Q: What does BEEF-vdW give for 1T-TaSe₂?
A: The average volume per atom is 24 Å^3/atom.
As measured, TaSe2 (P63/mmc) has a volume of 21.75 Å³/atom (diffraction).

Task: estimate the r2SCAN+rVV10 result for SnSTe (#187).
Answer: average volume per atom 27 Å^3/atom

Task: estimate the vdW-DF2 result for SrCrF₆ (#166).
Answer: average volume per atom 13 Å^3/atom
As measured, SrCrF6 (R-3m) has a volume of 12.52 Å³/atom (diffraction).

Task: estimate the mBEEF result for KC₂N₂I (#12).
Answer: average volume per atom 26 Å^3/atom